DFT results

We ran GGA-PBEsol on Mo2C [Pbcn, no. 60] and found that its electronic density of states near the Fermi level (within about 0.4 eV) is 0.556 states/eV per atom.

When a neutral S antisite on the Sn site in SnPb3S4 [P4/mmm, no. 123] (periodic cell with 32 atoms) is calculated with GGA-PBE, the average nearest-neighbor outward relaxation at the defect site is 0.284 Å and the greatest distance moved by any host atom is 0.338 Å.

We ran GGA-PBEsol on CoCdAs [P4/nmm] and found that its c12 is 81.51 GPa, its c13 is 76.52 GPa, its c33 is 184.3 GPa, its c44 is 26.91 GPa, its polycrystalline Poisson's ratio ν (Hill average) is 0.347 and its longitudinal sound speed in the polycrystalline material is 4.313 km s⁻¹.

When ordered MgSe0.4Te0.6 [C2/m, no. 12] is calculated with r²SCAN, the lattice parameter a is 12.84 Å, the b is 5.778 Å, the cell length c is 9.099 Å, the density ρ is 4.592 g/cm3, the mean nearest-neighbour distance is 2.783 Å and the β angle of the conventional unit cell is 134.8 °.

When a (11-20)-oriented WSiC2 surface [R3m, no. 160] (4.6 Å thin film) is calculated with GGA-PBEsol, the mean nearest-neighbour distance is 1.867 Å, the distance between the top and bottom atomic planes of the slab is 3.261 Å and the smallest interatomic separation is 1.801 Å.

Experiment gives bulk SiO2 (P42/mnm) an optical gap of 8.75 eV (single crystal, 290 K, optical absorption threshold). We ran HSE06@PBE on a (100) slab of stishovite (SiO2) [P4_2/mnm, no. 136] (6.3 Å thin film) and found that its computed minimum vertical band gap is 6.727 eV.

We ran SevenNet-0 (machine-learned potential) on MgSiN2 [R3m, no. 160] and found that its atomic volume is 11.1 Å3/atom.

When PbBr2 (Pnma) is measured, the band gap is 4.23 eV (from exciton spectrum). We ran HSE06@PBE on PbBr2 [P3m1] and found that its computed minimum vertical band gap is 3.308 eV.

We ran DFT-LDA on ordered Na2ZnSn0.5Ge0.5O4 [P-1, no. 2] (remark: doubtful) and found that its hole effective mass (harmonic mean over directions) is 1.944 m_0.

In the lab, MgNaF3 (Pnma) shows a volume of 11.29 Å³/atom (300 K, diffraction). We ran GGA-PBEsol on neighborite (MgNaF3) and found that its atomic volume is 11.3 Å3/atom.

When a (001)-oriented rock-salt NaF surface (11.3 Å thin film) is calculated with DFT-LDA, the mean nearest-neighbour distance is 2.245 Å, the distance between the top and bottom atomic planes of the slab is 9.016 Å and the smallest interatomic separation is 2.241 Å.

We ran PBE+D3(BJ) on ReMo3S5Se3 [Pm, no. 6] and found that its lattice parameter a is 5.495 Å, its b is 3.166 Å and its cell length c is 12.35 Å.

When a substitutional N impurity at the O site (next to 3 Mg and 1 Zn) in ordered Mg0.5Zn0.5O [P3m1, no. 156] (doped with 16.7% nitrogen and biaxially strained by +0.8% in the (0001) plane) is calculated with GGA-PBE, the net magnetic moment of the simulation cell (spin only) is 1 μ_B.

We ran GGA-PBEsol on Y3AlN4 [P-43m] and found that its computed band gap is 0.66 eV.

We ran GGA-PBEsol on AlCd [R-3m, no. 166] and found that its atomic volume is 18.8 Å3/atom.

In experiments on bulk NiZr2 (I4/mcm), the band gap is 0 eV (a metal, no gap). When a (101)-oriented C16 NiZr2 surface [I4/mcm, no. 140] (10.2 Å thin film) is calculated with DFT-LDA, the computed band gap is 0.00 eV.

When RuNi3Si8 [Pm-3m, no. 221] is calculated with GGA-PBE, the lattice parameter a is 5.492 Å.

When a freestanding sheet of ordered In0.75Ga0.25Te0.5Se0.5 [Cm, no. 8] (1-layer) is calculated with DFT-LDA, the computed band gap is 1.17 eV.

When the (100) surface of HfZrN [Cmmm] (7.5 Å film) is calculated with r²SCAN, the mean nearest-neighbour distance is 2.212 Å, the distance between the top and bottom atomic planes of the slab is 6.495 Å and the smallest interatomic separation is 2.149 Å.

We ran SevenNet-l3i5 (machine-learned potential) on a neutral O vacancy (site 2 of 6) in MgCdSn2O6 [Cm] (30-atom cell, from the pure elements) and found that its formation enthalpy is 3.71 eV.

We ran PBEsol+U on a (100)-oriented AlCuO2 surface [Pna2_1, no. 33] (7.8 Å thin film) and found that its E_vac − E_CBM is 4.10 eV.

When PbTiSr2O6 [P4mm, no. 99] is calculated with SevenNet-0 (machine-learned potential), the c44 is 42.89 GPa, the max. Γ phonon freq. (computed cell) is 717.2 cm-1, the polycrystalline Poisson's ratio ν (Hill average) is 0.273, the longitudinal sound speed in the polycrystalline material is 4.813 km s⁻¹, the isotropic aggregate V_S is 2.688 km s⁻¹ and the Θ_D (elastic) is 365.6 K.

When the (010) surface of Ta2O5 [Cmmm] (13.1 Å film) is calculated with LAK, the ionisation energy is 5.93 eV.

When PtZrS2Se2 [Pm, no. 6] is calculated with DFT-LDA, the m_e* is 0.36 m_0.